Within LDA, ZrGa7 [Fm-3m] is found to have a volume of 16.9 Å³ per atom.

Within r2SCAN, Ni2Al [Fd-3m, No. 227] is found to have a volume of 11.8 Å³ per atom.

Pb3SiO8 [Cmmm] was studied in LDA, where its volume equals 12.0 Å³ per atom.

AsSeCl [P21/m, No. 11] was studied in r²SCAN+D3(BJ), where its volume equals 24.6 Å³ per atom.

Within HSE03, Ti3PtZn2 [P4mm, No. 99] is found to have a volume of 15.6 Å³ per atom.

In experiments on unstrained Li (Im-3m), the volume is 21.61 Å³/atom (293 K, diffraction). Within rev-vdW-DF2, Li [Im-3m] (+1.2% uniaxial strain along [001]) is found to have a volume of 20.1 Å³ per atom.

Within SCAN, TiAg2In [F-43m, No. 216] is found to have a volume of 17.8 Å³ per atom.

NaAuC2 [C2/m] was studied in vdW-DF2, where its volume equals 19.3 Å³ per atom.

Within r²SCAN+D3(BJ)-ATM, In4GaP5 [I-4, No. 82] is found to have a volume of 24.3 Å³ per atom.

Within HISS+SOC, Zn2As2O7 [C2/c, No. 15] is found to have a volume of 12.4 Å³ per atom.

Within r2SCAN, Sc6Bi2SbS3 [C2/m, No. 12] is found to have a volume of 21.7 Å³ per atom.

Within HSE03, Cu2HgSiSTeSe2 [Cm, No. 8] is found to have a volume of 23.2 Å³ per atom.

double perovskite Sr2AlTaO6 (uniaxial strain ε = -2.4% along [001]) was studied in PET-OMat-S (machine-learned potential), where its volume equals 12.0 Å³ per atom.

Within PBEsol, Mg2NiZn3 [R-3m, No. 166] is found to have a volume of 14.8 Å³ per atom.

Experimentally, unstrained LaRhAs (I41md) has a volume of 21.84 Å³/atom (diffraction). Within HSE06, LaRhAs [I41md] (-2.25% biaxial strain in the (001) plane) is found to have a volume of 21.3 Å³ per atom.

MgZnHg4Se4Te2 [Cm, No. 8] (at 8 gigapascals) was studied in HISS, where its volume equals 25.4 Å³ per atom.

Measurements on Zr2Se (Pnnm) find a volume of 19.98 Å³/atom (diffraction). Within vdW-DF3-opt1, Zr2Se [P63/mmc, No. 194] is found to have a volume of 21.3 Å³ per atom.

Within PBEsol, InAl3Sb4 [I-42m, No. 121] is found to have a volume of 30.5 Å³ per atom.

As measured, unstrained BiFeO3 (R3c) has a volume of 12.48 Å³/atom (diffraction). Within HSE06, alpha-BiFeO3 (uniaxial strain ε = -1.5% along [0001]) is found to have a volume of 12.4 Å³ per atom.

Pt2Ge2TeS [P21, No. 4] was studied in PET-MAD-S 1.6 (machine-learned potential), where its volume equals 19.1 Å³ per atom.

ZrAgAl [P-6m2, No. 187] (uniaxial strain ε = +0.75% along [0001]) was studied in PBEsol, where its volume equals 18.2 Å³ per atom.

Within PBEsol, InGa5P3As3 [P3m1, No. 156] is found to have a volume of 22.2 Å³ per atom.

KScGeBr3Cl3 [P1, No. 1] was studied in PBEsol, where its volume equals 31.0 Å³ per atom.

MgTaZn [P4/nmm, No. 129] was studied in SOGGA11, where its volume equals 18.5 Å³ per atom.